Simulation summary

crystal, symmetry, theory, result, expt.
NiS, P6_3/mmc, HSE06, theoretical lowest direct bandgap 2.46 eV, -
AsCu3S4, I-42m, HSEsol, theoretical lowest direct bandgap 1.24 eV; theoretical band gap including spin-orbit coupling 1.11 eV; mass density 4.61 g/cm^3; energy above the convex hull of competing phases -33 meV per atom, "band gap 1.2 eV, density 4.4 g/cm³ (luzonite)"
Ag2BF11Ti, P-4, HSE06, theoretical lowest direct bandgap 2.78 eV, -
CuO, Cc, r2SCAN+U, theoretical lowest direct bandgap 1.32 eV, -
NaBO2, I-42d, r2SCANh, theoretical lowest direct bandgap 8.26 eV; mass density 3.26 g/cm^3; energy above the convex hull of competing phases 70 meV per atom, "NaBO2 (hexagonal, R-3c): density 2.464 g/cm³"
Ge2MnO6, P4_2/mnm, HSE06, theoretical lowest direct bandgap 3.20 eV; theoretical band gap including spin-orbit coupling 3.00 eV, -
CsITe3, C2, r²SCAN, theoretical lowest direct bandgap 0.46 eV, -
C2Cs9I7N2, Immm, HSE06, theoretical lowest direct bandgap 5.07 eV, -
MnGeO3, P63/mmc, HSE06, theoretical lowest direct bandgap 1.56 eV, -
Al3F20Li5MgTi, Cmm2, HSE06, theoretical lowest direct bandgap 6.48 eV, -
Ca2Li4MgN6Si2, C2/m, HSE06, theoretical lowest direct bandgap 4.63 eV, -
K3BI6, C2/m, HSE06, theoretical lowest direct bandgap 3.05 eV, -